According to PET-OMat-S (machine-learned potential), Ag1 Ba4 In1 [P4/mmm] has an elastic constant C44 of 5.74 GPa, a Poisson's ratio (Hill average) of 0.293, a longitudinal speed of sound in a polycrystal of 2.194 km/s, a transverse speed of sound in a polycrystal of 1.187 km/s and an elastic Debye temperature of 109.8 K.
At the PET-OMat-S (machine-learned potential) level, Hf3 Ir4 Sb4 Zr1 [P-42m] shows an elastic constant C44 of 61.31 GPa, a highest zone-centre vibration of the computed cell of 228.0 cm⁻¹, an energy of mixing from HfIrSb and ZrIrSb in the P-42m structure of 10.24 meV/atom, a Poisson's ratio (Hill average) of 0.316, a longitudinal speed of sound in a polycrystal of 4.337 km/s and a transverse speed of sound in a polycrystal of 2.250 km/s.
According to MACE-MPA-0 (machine-learned potential), In1 Mg2 O6 Sb1 [R3] has an elastic constant C44 of 77.55 GPa and a Poisson's ratio (Hill average) of 0.282.
At the SevenNet-l3i5 (machine-learned potential) level, S3 Sr1 Y2 [P-3m1] shows an elastic constant C44 of 49.71 GPa, a Poisson's ratio (Hill average) of 0.311, a longitudinal speed of sound in a polycrystal of 5.213 km/s, a transverse speed of sound in a polycrystal of 2.728 km/s and an elastic Debye temperature of 319.1 K.
According to PET-MAD-S 1.6 (machine-learned potential), Al1 Cu1 Zr1 [P-6m2] has an elastic constant C44 of 75.66 GPa, a Poisson's ratio (Hill average) of 0.267, a longitudinal speed of sound in a polycrystal of 5.554 km/s, a transverse speed of sound in a polycrystal of 3.130 km/s and an elastic Debye temperature of 403.8 K.
At the PET-OMat-S (machine-learned potential) level, Cs3Rb2CuSb2 [R-3m] shows an elastic constant C44 of 3.40 GPa, a Poisson's ratio (Hill average) of 0.310, a longitudinal speed of sound in a polycrystal of 2.246 km/s, a transverse speed of sound in a polycrystal of 1.178 km/s and an elastic Debye temperature of 111.4 K.
According to PET-OMat-S (machine-learned potential), Zr4PdAu [P4/mmm] has an elastic constant C44 of 61.49 GPa, a Poisson's ratio (Hill average) of 0.344, a longitudinal speed of sound in a polycrystal of 4.338 km/s, a transverse speed of sound in a polycrystal of 2.118 km/s and an elastic Debye temperature of 257.7 K.
At the MACE-MPA-0 (machine-learned potential) level, Cu1 Ta1 Zn2 [P4/mmm] shows an elastic constant C44 of 107.8 GPa, a Poisson's ratio (Hill average) of 0.316, a longitudinal speed of sound in a polycrystal of 4.512 km/s, a transverse speed of sound in a polycrystal of 2.342 km/s and an elastic Debye temperature of 320.7 K.
According to PET-OMAD-S (machine-learned potential), Ca1 Cu1 Y2 [P4/mmm] has an elastic constant C44 of 23.26 GPa, a Poisson's ratio (Hill average) of 0.261, a longitudinal speed of sound in a polycrystal of 4.012 km/s, a transverse speed of sound in a polycrystal of 2.280 km/s and an elastic Debye temperature of 250.3 K.
At the SevenNet-0 (machine-learned potential) level, C3 N4 Ti2 W5 [P3m1] shows an elastic constant C44 of 37.23 GPa and a Poisson's ratio (Hill average) of 0.396.
At the PET-MAD-S 1.6 (machine-learned potential) level, Mo3 Ta2 V1 [P4/mmm] shows an elastic constant C44 of 54.74 GPa, a Poisson's ratio (Hill average) of 0.328, a longitudinal speed of sound in a polycrystal of 4.742 km/s, a transverse speed of sound in a polycrystal of 2.397 km/s and an elastic Debye temperature of 317.0 K.
At the MACE-MPA-0 (machine-learned potential) level, Ag1 Pd2 Ti2 [P4/mbm] shows an elastic constant C44 of 45.70 GPa, a Poisson's ratio (Hill average) of 0.367, a longitudinal speed of sound in a polycrystal of 4.539 km/s, a transverse speed of sound in a polycrystal of 2.082 km/s and an elastic Debye temperature of 273.9 K.
According to GGA-PBEsol, Ag6 Ca2 Zn1 [P-3m1] has an elastic constant C44 of 17.81 GPa, a Poisson's ratio (Hill average) of 0.394, a longitudinal speed of sound in a polycrystal of 3.628 km/s, a transverse speed of sound in a polycrystal of 1.518 km/s and an elastic Debye temperature of 188.6 K.
According to PET-MAD-S 1.6 (machine-learned potential), Cd2 Po1 S1 [I-42d] has an elastic constant C44 of 19.12 GPa, a Poisson's ratio (Hill average) of 0.365, a longitudinal speed of sound in a polycrystal of 3.193 km/s, a transverse speed of sound in a polycrystal of 1.471 km/s and an elastic Debye temperature of 157.0 K.
At the GGA-PBEsol level, ordered Cd0.5Zn0.5Te [I-42d] shows an elastic constant C44 of 25.10 GPa, a Poisson's ratio (Hill average) of 0.322, a longitudinal speed of sound in a polycrystal of 3.479 km/s, a transverse speed of sound in a polycrystal of 1.782 km/s and an elastic Debye temperature of 189.4 K.
At the GGA-PBEsol level, As3 Ga3 Sc10 [P-62m] shows an elastic constant C44 of 62.00 GPa and a Poisson's ratio (Hill average) of 0.201.
At the PET-OMat-S (machine-learned potential) level, Sc8 Se1 Si4 Te3 [R-3m] shows an elastic constant C44 of 53.22 GPa, a highest zone-centre vibration of the computed cell of 319.3 cm⁻¹, an energy of mixing from Sc2SiTe and Sc2SiSe in the R-3m structure of 11.75 meV/atom, a Poisson's ratio (Hill average) of 0.263, a longitudinal speed of sound in a polycrystal of 5.282 km/s and a transverse speed of sound in a polycrystal of 2.995 km/s.
At the PET-MAD-S 1.6 (machine-learned potential) level, Pt7Au2 [P-31m] shows an elastic constant C44 of 26.86 GPa, a Poisson's ratio (Hill average) of 0.416, a longitudinal speed of sound in a polycrystal of 3.469 km/s, a transverse speed of sound in a polycrystal of 1.316 km/s and an elastic Debye temperature of 176.9 K.
According to HSE06+D3(BJ), Bi1 Br3 [R-3] has an elastic constant C44 of 6.61 GPa and a Poisson's ratio (Hill average) of 0.285.
According to PET-OMat-S (machine-learned potential), Ba1 La4 [I4/mmm] has an elastic constant C44 of 13.36 GPa, a Poisson's ratio (Hill average) of 0.252, a longitudinal speed of sound in a polycrystal of 2.386 km/s, a transverse speed of sound in a polycrystal of 1.374 km/s and an elastic Debye temperature of 132.2 K.
According to PET-OMat-S (machine-learned potential), Au3 In3 Pd1 Sn3 [P3m1] has an elastic constant C44 of 20.53 GPa, a Poisson's ratio (Hill average) of 0.378, a longitudinal speed of sound in a polycrystal of 2.996 km/s, a transverse speed of sound in a polycrystal of 1.328 km/s and an elastic Debye temperature of 154.9 K.
At the MACE-MPA-0 (machine-learned potential) level, Bi1 S1 Sc2 [R-3m] shows an elastic constant C44 of 55.43 GPa, a Poisson's ratio (Hill average) of 0.293, a longitudinal speed of sound in a polycrystal of 4.461 km/s, a transverse speed of sound in a polycrystal of 2.415 km/s and an elastic Debye temperature of 286.7 K.
At the MACE-MPA-0 (machine-learned potential) level, Sr2CaAs2O8 [R-3m] shows an elastic constant C44 of 22.95 GPa, a highest zone-centre vibration of the computed cell of 871.6 cm⁻¹, a Poisson's ratio (Hill average) of 0.329, a longitudinal speed of sound in a polycrystal of 5.479 km/s, a transverse speed of sound in a polycrystal of 2.767 km/s and an elastic Debye temperature of 381.9 K.
According to r²SCAN, stannite Cu2ZnSnS4 has an elastic constant C44 of 43.82 GPa, a Poisson's ratio (Hill average) of 0.319, a longitudinal speed of sound in a polycrystal of 5.091 km/s, a transverse speed of sound in a polycrystal of 2.624 km/s and an elastic Debye temperature of 323.1 K. When Cu2ZnSnS4 (I-4) is measured, the Debye temperature is 302 K (single crystal, calorimetric, heat capacity below 7 K).